r2SCAN predicts that TiNb2Si2 (P4/mbm) has a lattice constant a of 6.667 Å, a lattice constant c of 3.494 Å, a density of 6.198 g/cm³, a mean distance to the nearest neighbour of 2.514 Å and a mean distance from Ti to its 4 nearest neighbours of 2.626 Å.
PET-OMAD-S (machine-learned potential) predicts that Mg5Y (Cmmm) (remark: without LO-TO splitting) has a top optical phonon of 232 cm-1.
PBEsol gives CaPdAuAg (I-4m2) a lowest optical phonon at the zone centre (negative if imaginary) of 99.95 cm⁻¹, a resistivity from phonons at 300 K (in the basal plane) of 6.584 μΩ cm, a resistivity from phonons at 300 K (along c) of 5.121 μΩ cm, an electron-phonon coupling constant λ of 0.142 and an electrons' mean free path at 300 K of 26.00 nm.
r2SCAN+D3(BJ) predicts that NaRa2O6Br (Fm-3m) has a lowest optical phonon at the zone centre (negative if imaginary) of 96.08 cm⁻¹, a mean electronic relative permittivity of 3.678, a long-wavelength refractive index (mean over directions) of 1.918 and a birefringence (extraordinary less ordinary index) of 0.000.
r2SCAN gives CsAu (Fm-3m) a volume of 48.2 Å³/atom. Measurements on CsAu (Pm-3m) find a volume of 38.60 Å³/atom (293 K, diffraction).
PBEsol predicts that ScGaAlN3 (Imm2) (-2% biaxial strain in the (001) plane) has an energy relative to the unstrained cell of 13.54 meV/atom and a mean in-plane stress, positive in tension of -11.08 GPa.
HISS predicts that VRu2Zn (Fm-3m) (at a pressure of 10 GPa) has a calculated band gap of 0.00 eV.
MS0 predicts that antiperovskite Sc3SnC has a volume of 18.7 Å³/atom.
r2SCAN+SOC gives TaVNi6 (Cmmm) (+3% uniaxial deformation along [100], cell otherwise fixed) a calculated band gap of 0.00 eV.
HSE06 gives MoTa2W3 (Cmm2) an energy of formation of -0.04 eV/atom.
BEEF-vdW predicts that RbAgZnS2 (C2/c) has a volume of 25.4 Å³/atom.
SCAN+rVV10 gives HfSn3S4Se4 (P3m1) an energy of formation of -0.69 eV/atom.
r2SCAN gives In2SnTe4S (P1) (remark: doubtful: it relaxed to a cell whose proportions differ from the given one's by over 8%) an energy of formation of -0.32 eV/atom.
PBEsol gives VMn3Ge2C2 (P3m1) a volume of 10.9 Å³/atom.
mTASK gives Ba4SeTe3 (Pmmm) (at a pressure of 4.5 GPa) a calculated smallest direct gap of 3.085 eV.
r2SCAN+rVV10 predicts that KLiSe (Pnma) has a hole mass (harmonic mean over directions) of 0.833 m_e.
CHGNet 0.3.0 (machine-learned potential) predicts that Ti2CuPd5 (I4/mmm) (under biaxial strain of -3.6% in the (001) plane, other dimensions fixed) has a lowest optical phonon at the zone centre (negative if imaginary) of 51.04 cm⁻¹.
r2SCAN gives MgZr2O5 (Cmcm) (remark: doubtful) a hole mass (harmonic mean over directions) of 1.205 m_e.
GLLB-SC predicts that SbNO (P32) has a calculated smallest direct gap of 2.781 eV.
PBEsol+U gives BaFeAsO6 (P312) (lattice parameters set to BaRuAsO6 values) a largest spin moment on one atom of 3.019 μB.
HSE06 predicts that MgHg2Zn3Te6 (P3m1) (-3.6% uniaxial deformation along [0001], cell otherwise fixed) has a calculated smallest direct gap of 1.321 eV, an energy relative to the unstrained cell of 11.07 meV/atom and a uniaxial stress, positive in tension of -3.151 GPa.
optB88-vdW gives BaPt2In (R-3m) an energy of formation of -0.73 eV/atom.
PBEsol gives TaV3N4 (Cmm2) a bulk modulus of 355 GPa.
HSE06 gives γ-CuTi-type TiAg (uniaxial strain ∥ [110]: +0.8%) (remark: without LO-TO splitting) a top optical phonon of 317 cm-1.